Calculated properties

With PET-OMat-S (machine-learned potential), we obtain for Tl5Te3 (I4/mcm) (+2% biaxial strain in the (100) plane) a V/N of 34 Å3/atom. When unstrained Tl5Te3 (I4/mcm) is measured, the volume is 31.44 Å³/atom (diffraction).

Calculations on Cu3Sn (Pmmn) (pressure: 3 GPa) with DFT-PBE yield an electronic DOS in a window of about ±0.2 eV centered on the Fermi energy of 0.275 states/eV per atom.

With PET-MAD-S 1.6+D3(BJ) (machine-learned potential), we obtain for ZnSnO3 (R3m) (+1.2% biaxial strain in the (0001) plane) (remark: without LO-TO splitting) a highest phonon wavenumber at q = 0 (without LO–TO splitting) of 592 cm-1.

With MACE-MPA-0+D3(BJ) (machine-learned potential), we obtain for beta-indium monoselenide (+1% equibiaxial strain in (0001)) a V/N of 31 Å3/atom.

With rev-vdW-DF2, we obtain for monoclinic Ga2S3 (Cc) a harmonic mean of the directional hole effective masses of 0.705 m0.

Calculations on PbZnS2 (P-6m2) (pressure: 1.5 GPa) with DFT-PBEsol yield a computed minimum direct band gap of 0.877 eV.

Calculations on Ga2PAs (Cm) with DFT-PBEsol yield a computed minimum direct band gap of 0.882 eV. In the lab, GaP0.5As0.5 (alloy, F-43m) shows a smallest direct gap of 2.04 eV (polycrystal, 1e+17 carriers per cm³, 300 K, electroreflectance).

Calculations on AgO4I (I-42m) (+1.6% biaxial strain in the (001) plane) with PBE+D3(BJ) yield an E(ε) − E(0) of 1.529 meV/atom and an average in-plane stress (tensile positive) of 0.969 GPa.

With DFT (LDA), we obtain for a sheet of NiSnO2Cl2 (+0.75% uniaxial strain along a shortest lattice vector) a highest spin moment of any atom of 1.463 μ_B and an E(ε) − E(0) of 0.375 meV/atom.

Calculations on IrMnS4 (P2_1/c) with SCAN (remark: doubtful: it includes the strain energy of another functional's geometry) yield a ΔH_f of -0.6 eV atom⁻¹.

Calculations on BiNiO3 (R3c) (+3% biaxial strain in the (11-20) plane) with SevenNet-l3i5 (machine-learned potential) yield an E(ε) − E(0) of 11.15 meV/atom and an average in-plane stress (tensile positive) of 4.636 GPa.

With r2SCAN+D3(BJ), we obtain for W2Mo2S3Se5 (Cm) a minimum first-shell distance around S of 2.402 Å and a maximum first-shell bond length around sulfur of 2.424 Å.